Computed values

## orthorhombic LaSeCl (Pnma)
HSE06 hybrid DFT results
calculated band gap: 2.16 eV

## monoclinic vanadium diphosphide (C2/m)
PBEsol+DMFT results
calculated band gap: 0.00 eV

## orthorhombic HfZrPt2Ga4 (Amm2)
HISS results
calculated band gap: 0.00 eV

## monoclinic BaBiAs (P21/m)
r2SCAN+SOC results
calculated band gap: 0.00 eV

## Y2ZnGeO6 (R-3)
DD-RSH-CAM results
calculated band gap: 7.14 eV

## tetragonal Mg8Cu2AlZn (P422)
HSE06 hybrid DFT results
calculated band gap: 0.00 eV

## rhombohedral Ir2Cu2Ni (R-3m), cell parameters taken from Ir2Cu2Pd
PBEsol+DMFT results
calculated band gap: 0.00 eV

## Au4Ag2ZnCd (I4/mmm), +3% uniaxial strain along [110], other dimensions held
r2SCAN+SOC results
calculated band gap: 0.00 eV

## triclinic CsTlCu2Br3Cl (P1), (001) plane strained biaxially by +2.4%
PBEsol+D3 results
calculated band gap: 2.48 eV

## PtTe (R-3m), -1.2% uniaxial strain along [1-100]
N12-SX results
calculated band gap: 0.00 eV
lab value: unstrained PtTe (R-3m): band gap = 0 eV (a metal, no gap)

## tetragonal Mg2CuGaSe4 (I-42m), +0.8% uniaxial strain parallel to [110]
HSE06 hybrid DFT results
calculated band gap: 2.20 eV

## rhombohedral Al5P3Sb2 (R3m)
HSE06 hybrid DFT results
calculated band gap: 1.00 eV